Simulation summary

[r²SCAN+D3(BJ)] TiAuAgLi2S4 [I222, no. 23] (remark: doubtful: the cell and its end members may not have kept one structure): energy of mixing from Li2Ag2TiS4 and Li2Au2TiS4 in the I-42m structure = -0.353 meV/atom
[MACE-MPA-0 (machine-learned potential)] Sn2PbSrO6 [Imm2, no. 44]: volume = 13.9 Å³ per atom
[LDA (VWN)] MgGe2 [R-3m, no. 166]: density of states within about 0.2 eV of the Fermi level = 0.268 states/eV per atom, mean Fermi velocity = 7.926 10⁵ m/s
[DFT (r2SCAN)] zinc-blende AlP, biaxially strained by +1.5% in the (111) plane: lowest optical phonon at the zone centre (negative if imaginary) = 424.7 cm⁻¹, mean electronic relative permittivity = 7.361, mean lattice thermal conductivity at 300 K = 99.55 W/(m K), lattice thermal conductivity across the c axis at 300 K = 97.91 W/(m K), lattice thermal conductivity along the c axis at 300 K = 102.8 W/(m K), mean lattice thermal conductivity at 300 K with a single isotope of each element = 99.55 W/(m K); vs experiment: unstrained AlP (F-43m): thermal conductivity = 0.9 W/(cm K) (300 K); unstrained AlP (sphalerite, F-43m): electronic permittivity = 7.5 (derived from refractive index measurements); unstrained AlP (zincblende, F-43m): thermal conductivity = 90 W/(m K) (298 K)
[GFN1-xTB (tight binding)] GeSiC [P3m1]: volume = 15.4 Å³ per atom
[hybrid DFT (HSE06)] In2Cd3O6 [R3m, no. 160], cell parameters taken from Mg3In2O6: mean distance to the nearest neighbour = 2.045 Å, mean distance from the Cd site to its 4 nearest neighbours = 2.063 Å
[r²SCAN+D3(BJ)] AlZn2Ti3 [Cmmm, no. 65]: formation energy = -0.31 eV per atom
[DFT-PBEsol] PtCo2Mn9 [P-3m1, no. 164] (remark: doubtful: the cell and its end members may not have kept one structure): energy of mixing from Mn3Co and Mn3Pt in the Pm-3m structure = 16.56 meV/atom
[r²SCAN+D3(BJ)] quartz-type GeO2, biaxially strained by +1.5% in the (0001) plane: lowest optical phonon at the zone centre (negative if imaginary) = 118.2 cm⁻¹, mean electronic relative permittivity = 2.940, long-wavelength refractive index (mean over directions) = 1.715, birefringence (extraordinary less ordinary index) = 0.021; vs experiment: unstrained GeO2 (P42/mnm): electronic permittivity = 4.4 (along c); unstrained GeO2 (hexagonal, P3121): size of the birefringence = 0.04; unstrained GeO2 (quartz, P3121): refractive index = 1.735
[DFT-PBEsol] In5AgS8 [P-42m, no. 111] (remark: doubtful): static dielectric constant = 11.0
[SevenNet-l3i5 (machine-learned potential)] Pd2SrBaGe6 [Amm2, no. 38]: bulk modulus = 62 GPa
[DFT-PBEsol] Mo2Ti [Cmcm, no. 63]: elastic Debye temperature = 391.7 K
[DFT-PBEsol] In2Zn2MgO6 [R3m, no. 160], biaxially strained by +2% in the (11-20) plane (remark: without LO-TO splitting): highest zone-center phonon = 705 cm⁻¹
[DFT (r2SCAN)] AgMg2GaS4 [I-42m], on the lattice of AgCd2GaS4: mean distance to the nearest neighbour = 2.399 Å, mean distance from the Mg site to its 4 nearest neighbours = 2.497 Å
[AM05] Cd2GeO4 [I-42m, no. 121]: elastic Debye temperature = 217.9 K
[TASK] Ag2PtPd3S6 [P-3m1, no. 164], under 16 GPa: calculated band gap = 0.42 eV
[EV93] Ta2Sr3O8 [R-3m, no. 166]: electron effective mass = 0.47 electron masses
[MS2] ScHf4Ti [Amm2], +2.4% biaxial strain in the (100) plane: volume = 21.8 Å³ per atom
[DFT-PBEsol] ScGa2AsS3 [Cm, no. 8] (remark: doubtful): hole mass (harmonic mean over directions) = 0.397 m_e
[DFT (r2SCAN)] InZn2Hf3 [P4/mmm, no. 123], uniaxial strain ε = -0.5% along [001]: volume = 18.9 Å³ per atom
[LAK] La6SnSiC2 [Fm-3m]: formation energy = -0.47 eV per atom
[r²SCAN0] h-MgO, under 4 GPa: calculated band gap = 6.35 eV; vs experiment: MgO (Fm-3m) at ambient pressure: band gap = 7.77 eV (reflectance)
[hybrid DFT (HSE06)] Cu2In [C2/c], +2.4% biaxial strain in the (010) plane: lowest optical phonon at the zone centre (negative if imaginary) = 44.33 cm⁻¹
[BLYP+D3(BJ)] ZnNaCsS2 [C2/c, no. 15]: electron effective mass = 0.26 electron masses